Simulation summary

Compound	Space group	System	Functional	Remark	Highest phonon wavenumber at q = 0 (without LO–TO splitting) [cm^-1]	measured
Rb2Cs2OBr2	I4/mmm	-	BLYP+D3	without LO-TO splitting	155	-
intermetallic Ti5Al2	C2/m	-	EAM (force field)	doubtful: it relaxed to a cell whose proportions differ from the given one's by over 8%; without LO-TO splitting	359	-
chromium tetraboride (CrB4)	Immm	+0.8% biaxial strain in the (001) plane	PET-OMAD-S (machine-learned potential)	without LO-TO splitting	926	-
CsPbBiCl6 (cesium lead bismuth chloride)	P312	-	PET-MAD-S 1.6 (machine-learned potential)	without LO-TO splitting	246	-
Cd3HgS2Se2	R3m	-	DFT-PBEsol	without LO-TO splitting	283	-
PtNiSi (platinum nickel silicide)	P3m1	-	DFT-PBEsol	without LO-TO splitting	386	-
Cr6N (chromium nitride)	P-31m	-	PET-MAD-S 1.6 (machine-learned potential)	without LO-TO splitting	701	-
famatinite Cu3SbS4	I-42m	-	DFT-r2SCAN	without LO-TO splitting	317	Cu3SbS4 (I-42m): highest zone-centre phonon = 344 cm⁻¹ (film, Raman)
Y2AgSn	Amm2	-	DFT-PBEsol	without LO-TO splitting	182	-
Ba2ZrPbO6 (barium zirconium lead oxide)	I4/m	-	DFT-PBEsol	without LO-TO splitting	720	-
Mg4LaAl3	P4/mmm	-	DFT-PBEsol	without LO-TO splitting	399	-
CdV2Te4 (cadmium vanadium telluride)	C2/m	on the lattice of MgV2Te4	MACE-MPA-0 (machine-learned potential)	without LO-TO splitting	210	-